crystal & space group & system & theory & remark & result & experimental value \\
\hline
tetragonal YInN₂ & I4₁/amd & (001)-oriented surface, 7.0 Å thick film & WC & doubtful: the k-points may have missed a band edge, or a crossing of bands & vacuum work function 3.74 eV & - \\
beta-germanium telluride & - & - & r2SCAN meta-GGA & doubtful: it includes the strain energy of another functional's geometry & ΔE_f 0.00 eV atom⁻¹ & GeTe (R3m): formation enthalpy -7.8 kcal/mol (298 K) \\
orthorhombic Sc₂Co₂SnSi & Fmm2 & - & GGA-PBEsol & - & magnetic moment per atom 0.00 μ_B/atom & - \\
wurtzite zinc telluride & - & (101̄0)-oriented surface, 3.8 Å thick film & HSE06@PBE & - & conduction band minimum below the vacuum level 3.00 eV & ZnTe (cubic, F-43m): electron affinity 3.5 eV \\
rhombohedral nickel trialuminide & R3̄m & - & r2SCAN meta-GGA & - & N(E) within ~0.4 eV of E_F 0.312 states/eV per atom & - \\
orthorhombic titanium orthosilicate & Cmmm & (100)-oriented surface, 9.5 Å thick film & revTPSS & - & ionization energy 7.50 eV & - \\
rhombohedral Mn₂SeTe & R3m & - & PET-OMat-S (machine-learned potential) & not the ground state & frequency of the lowest Γ-point optical mode (negative values denote imaginary frequencies) 37.25 cm-1 & - \\
rhombohedral Li₂NbBiO₆ & R3 & neutral lithium monovacancy (V_Li) (site 2 of 2), 40-atom simulation cell & TPSS & - & net μ_spin per cell 1 Bohr magnetons; maximum site-projected spin moment 0.161 Bohr magnetons & - \\
tetragonal Ag₂AlGaSe₄ & I4̄ & - & GGA-PBEsol & - & polycrystalline longitudinal elastic wave velocity v_l 3.988 km s⁻¹; shear sound speed (polycrystalline) 1.844 km s⁻¹; elastic Debye temperature θ_D 213.8 K & - \\
SnBiSbTe₄ & - & neutral bismuth on the antimony site (Bi_Sb) in a sheet, 28-atom simulation cell & GGA-PBEsol & - & ionization energy 4.98 eV & - \\
chalcopyrite copper gallium diselenide & I4̄2d & (110)-oriented surface, 7.9 Å thick film & GGA-PBEsol & - & ionization energy 5.18 eV & - \\
α-aluminum & - & (001)-oriented surface, 16.1 Å thick film & EAM (force field) & - & surface energy γ 0.94 J/m^2 & Al (Fm-3m): mean surface energy 1.08 J/m² (at the melting point) \\
GeBiSbTe₂Se₂ & - & two-dimensional crystal & PET-OMAD-S (machine-learned potential) & doubtful: the cell and its end members may not have kept one structure & mixing energy relative to isostructural GeBiSbTe₄ and GeBiSbSe₄ sheets 23.69 meV per atom & - \\
hcp ruthenium & - & (101̄0)-oriented surface, 7.0 Å thick film & DFT-LDA & - & surface energy γ 3.55 J/m^2 & - \\
orthorhombic antimony trisulfide & Pnma & two-dimensional crystal, 2 ML & PBE0@PBE & - & computed min. direct gap 2.540 eV & bulk Sb2S3 (Pnma): smallest direct gap 1.72 eV (single crystal, optical absorption) \\
orthorhombic CoNiGeSi & Pmn2₁ & (010)-oriented surface, 10.5 Å thick film & r2SCAN meta-GGA & - & computed bandgap 0.00 eV & - \\
vacancy-ordered double perovskite Cs2TeCl6 & Fm-3m & - & revPBE+D3 & - & computed bandgap 2.77 eV & optical gap 3.15 eV (powder, 300 K, UV-vis absorption) \\
trigonal InGaSb₂ & P3m1 & (112̄0)-oriented surface, 6.7 Å thick film & WC & - & ionization energy 4.81 eV & - \\
monoclinic BiSb₃Te₆ & Cm & neutral bismuth on the antimony site (Bi_Sb) (site 3 of 3), 30-atom simulation cell & PBE+D4 & - & N(E) within ~0.4 eV of E_F 0.183 states/eV per atom & - \\
trigonal InGaAs₂ & P3m1 & (112̄0)-oriented surface, 10.3 Å thick film & BLYP & - & ionization energy 4.68 eV & - \\
monoclinic GaAl₃N₄ & Cm & (010)-oriented surface, 6.3 Å thick film & DFT-LDA & - & conduction band minimum below the vacuum level 3.55 eV & - \\
ilmenite NaSbO3 & R-3 & (10-11) surface, 13.5 Å film & r2SCAN meta-GGA & doubtful: it includes the strain energy of another functional's geometry & surface energy γ 1.14 J/m^2 & - \\
orthorhombic MgCd₂ZnS₄ & Amm2 & - & GGA-PBE & - & volume 24.9 Å3/atom & - \\
orthorhombic FePtPd₂Ni₄ & Pmm2 & neutral iron monovacancy (V_Fe), biaxially strained by -0.5% in the (010) plane (tetragonal {100}), cell of 32 atoms, relative to the elemental phases & GGA-PBEsol & - & E_form 1.88 eV & - \\